DFT results

At the GGA-PBE level, KVSe2 (R3m) shows an electronic DOS in a window of about ±0.2 eV centered on the Fermi energy of 1.063 states/eV per atom, an average v_F of 0.935 10⁵ m/s, a spin polarisation of the electronic states near the Fermi level of 100 % and a largest local magnetic moment (spin contribution) of 1.874 Bohr magnetons.
According to GGA-PBEsol, TaSi2C3 (P3m1) has a crystallographic density D_x of 6.511 g/cm3, a mean nearest-neighbour distance of 1.933 Å, an a of 3.161 Å, a cell length c of 8.052 Å and an average of the 4 shortest interatomic distances from the Ta site of 2.067 Å.
In the lab, unstrained CaCO3 (Pnma) shows a volume of 11.35 Å³/atom (diffraction). According to GGA-PBEsol, CaCO3 (Pnma) (-0.8% biaxial strain in the (001) plane) has a cell volume per atom of 12.3 Å³/atom.
According to B3LYP+D3(BJ)-ATM, tetragonal yttrium orthoaluminate (No. 140) has a calculated E_gap of 5.71 eV.
At the GGA-PBEsol level, orthorhombic Pd3Nb2Se8 (No. 55) (under 6 GPa) shows an a of 10.01 Å, a lattice parameter b of 14.61 Å, a cell length c of 3.457 Å, a crystallographic density D_x of 7.465 g/cm3, a mean nearest-neighbour distance of 2.448 Å and a shortest center-to-vertex distance in the Pd coordination polyhedron of 2.376 Å.
According to GGA-PBEsol, dhcp aluminum (biaxially strained by +3% in the (0001) plane) has an electronic DOS in a window of about ±0.2 eV centered on the Fermi energy of 0.417 states/eV per atom, an average v_F of 12.73 10⁵ m/s, a total energy per atom referenced to zero strain of 12.77 meV/atom and an average in-plane normal stress (+ tensile, − compressive) of 3.337 GPa.
According to BLYP, tetragonal CaBi2Pb (No. 123) (remark: doubtful) has an average v_F of 6.482 10⁵ m/s.
According to PBE+D3, monoclinic AgZn2GaO4 (No. 10) (under 4 GPa) has a hole effective mass (harmonic mean over directions) of 0.668 m₀.
According to vdW-DF, Mg2AsBr (R3m) (remark: doubtful: the gap is so narrow that the bands may be inverted) has an average electron effective mass of 0.15 m₀.
At the PBE0 level, tetragonal selenium diiodide (No. 136) shows a calculated E_gap of 2.27 eV.
At the rev-vdW-DF2 level, hexagonal TaMoSe2Te2 (No. 187) (biaxially strained by +1.2% in the (0001) plane) shows an a of 3.504 Å, a cell length c of 13.46 Å, a crystallographic density D_x of 8.010 g/cm3, a mean nearest-neighbour distance of 2.684 Å, a shortest center-to-vertex distance in the Ta coordination polyhedron of 2.781 Å and a maximum distance from Ta to its first-shell neighbors of 2.781 Å.
At the PET-MAD-S 1.6 (machine-learned potential) level, monoclinic AgZn2InSe4 (No. 6) shows a bulk modulus of 52 GPa.
In the lab, CoPt (P4/mmm) shows a volume of 13.34 Å³/atom (diffraction). At the GGA-PBE level, L11 CoPt (R-3m) shows a cell volume per atom of 13.6 Å³/atom.
At the r²SCAN level, orthorhombic HfZrSi2O8 (No. 47) shows an E_f of -3.04 eV atom⁻¹.
At the PBEsol0 level, cubic sodium manganese trifluoride (No. 221) (remark: not the ground state) shows a net spin moment of 1.00 μB/atom.
According to r²SCAN, Co3NiSi8 (Pm-3m) (+1% uniaxial strain along [110]) has an electronic DOS in a window of about ±0.4 eV centered on the Fermi energy of 0.278 states/eV per atom, a total energy per atom referenced to zero strain of 0.618 meV/atom and a uniaxial stress (tension positive) of 1.889 GPa.
According to GGA-PBE, cubic MnZn (No. 221) (remark: not the ground state; doubtful) has a spin polarisation of the electronic states near the Fermi level of -18.47 %.
At the GGA-PBEsol level, tetragonal Na2TaNbO6 (No. 123) (-4.5% strain applied along the [100] axis) shows a cell volume per atom of 11.9 Å³/atom.
At the GGA-PBE level, a 2D sheet of CdSnCl6 shows an E_vac − E_CBM of 4.99 eV.
According to LDA, hexagonal AgAl (No. 194) (at the lattice parameters of CoAl) has an electronic DOS in a window of about ±0.2 eV centered on the Fermi energy of 0.247 states/eV per atom.
In the lab, unstrained CdIn2Se4 (α, P-42m) shows a smallest direct gap of 1.73 eV (absorption edge). According to GGA-PBEsol, pseudocubic cadmium indium selenide (-3.6% strain applied along the [100] axis) has a calculated E_g^dir of 0.873 eV.
At the revTPSS level, AlB2N2P (P3m1) shows a calculated E_gap of 0.55 eV.
At the MACE-MPA-0 (machine-learned potential) level, cubic Eu2SrIrO6 (No. 225) shows a cell volume per atom of 15.3 Å³/atom.
According to PBE+U, tetragonal Cs2RbCoF5 (No. 127) has a largest local magnetic moment (spin contribution) of 2.730 Bohr magnetons.